First-principles data

| Compound | Space group | Case | Functional | Remark | Result | experiment |
|---|---|---|---|---|---|---|
| Hf2Zr2N3 | No. 12 | single tungsten impurity atom | r2SCAN | - | enthalpy of solution of W 2.37 eV; solution energy of W referenced to its chemical potential at saturation 2.53 eV; W-induced volume change per dopant atom -5.0 Å3 | - |
| Sr2Pt7Ga12 | No. 174 | chlorine interstitial | r2SCAN | with the framework broken | Cl binding energy (one added atom) 0.07 eV | - |
| Ti4TaAl3 | I4/mcm | - | r2SCAN | - | shear modulus G 61 GPa; Young's modulus of elasticity 158 GPa | - |
| Ti3CO(100) | No. 15 | - | r2SCAN | - | workfunction 4.48 eV | - |
| Ba3Cr4Sb(PO4)8 | No. 1 | - | r2SCAN+U | - | ρ 3.92 g/cm^3; decomposition energy (negative if stable) 58 meV/atom | - |
| ScZr2N3 | No. 186 | - | r2SCAN | - | shear modulus G 172 GPa; Young's modulus of elasticity 418 GPa | - |
| Sc3GeS2(010) | No. 71 | - | r2SCAN+rVV10 | - | surface energy per unit area 0.92 J/m^2 | - |
| CdZn2Te2S | Cmc21 | - | r2SCAN+rVV10 | - | ρ 5.47 g/cm^3; decomposition energy (negative if stable) 46 meV/atom; E_coh 2.76 eV atom⁻¹ | - |
| monoclinic lithium metavanadate(110) | No. 15 | - | r2SCAN+rVV10 | about 0.8 eV less on a face of like energy | depth of the conduction band minimum below the vacuum level in semilocal DFT 5.55 eV; ionisation energy I at the semilocal level 8.97 eV | - |
| Cd2Zn2Te3Se | No. 5 | neutral zinc vacancy | r2SCAN+rVV10 | - | ΔM_tot per vacancy 0.86 Bohr magnetons | - |
| Mg8V5O16 | No. 2 | - | r2SCAN+U | - | shear modulus G 101 GPa; Young's modulus of elasticity 247 GPa | - |
| Fe2VSe3 | No. 11 | - | r2SCAN+rVV10 | - | net spin moment 0.00 μ_B/atom | - |
| cubic germanium telluride | - | - | r2SCAN | - | net spin moment 0.00 μ_B/atom | - |
| Y3Fe2Ga3O12 garnet(110) | - | - | r2SCAN+U | - | surface energy per unit area 2.07 J/m^2 | - |
| NbFeAl | No. 63 | - | r2SCAN | - | ρ 6.70 g/cm^3; decomposition energy (negative if stable) 6 meV/atom; E_coh 5.19 eV atom⁻¹; electronic density of states at the Fermi level N(EF) 0.89 per eV per atom | - |
| Ca2VO3 | No. 164 | - | HSE06 | - | calculated band-gap energy 3.12 eV | - |
| Mg5Hf3 | No. 187 | - | r2SCAN+rVV10 | - | incompressibility 61 GPa | - |
| magnesium thiochromite (MgCr2S4) | No. 227 | (310) surface plane | r2SCAN | may be polar | surface energy per unit area 0.93 J/m^2 | - |
| TbMn4Si2 | No. 65 | - | r2SCAN | 4f moments left out | net spin moment 0.00 μ_B/atom | - |
| Ca3Au4(02-21) | No. 148 | - | r2SCAN | - | surface energy per unit area 0.80 J/m^2 | - |
| Ta4NbC4 | I4/m | - | r2SCAN | - | net spin moment 0.00 μ_B/atom | - |
| 4H-silver | No. 194 | - | r2SCAN | - | calculated band-gap energy 0.00 eV | Ag (Fm-3m): band gap = 0 eV (a metal, no gap) |
| Ag16Ga7Al8SbS32 | P1 | no spin | r2SCANh | - | atomic volume 21.6 Å³/atom | - |
| Mg4Ta2O9 | No. 158 | - | HSE06 | - | calculated band-gap energy 5.87 eV | - |
| Fe7Ni2(01-12) | No. 164 | - | r2SCAN | - | surface energy per unit area 2.45 J/m^2 | - |
| Ca3In2Br8 | No. 166 | - | a hybrid's calculation of manganese's light (HSE06 ΔSCF on r2SCAN+U's structure, scaled to measurement) | - | Mn²⁺ emission energy 2.025 eV | - |
| Ga2GeS | No. 122 | - | r2SCANh | - | calculated minimum direct energy gap 1.71 eV; calculated energy gap including spin-orbit interaction 1.69 eV; ρ 4.62 g/cm^3; decomposition energy (negative if stable) 9 meV/atom | - |
| laihunite (Fe3Si2O8) | - | - | r2SCANh | - | maximum local magnetic moment 3.97 Bohr magnetons; net magnetization 0.00 T; energy by which FM order is favored over the best competing order -66 meV per magnetic atom | - |
| Y2SnTe | No. 141 | - | r2SCAN+rVV10 | - | shear modulus G 37 GPa; Young's modulus of elasticity 92 GPa | - |
| Hf4CuN2 | No. 63 | - | r2SCAN | - | ρ 13.06 g/cm^3; decomposition energy (negative if stable) -7 meV/atom; E_coh 6.79 eV atom⁻¹; electronic density of states at the Fermi level N(EF) 0.36 per eV per atom | - |
| HfTa4As4 | No. 87 | - | r2SCAN | - | ρ 11.69 g/cm^3; decomposition energy (negative if stable) 138 meV/atom; E_coh 6.09 eV atom⁻¹; electronic density of states at the Fermi level N(EF) 0.41 per eV per atom | - |
| NaH2AsO4·H2O | No. 11 | - | r2SCAN+rVV10 | - | atomic volume 10.0 Å³/atom | volume = 10.66 Å³/atom (diffraction) |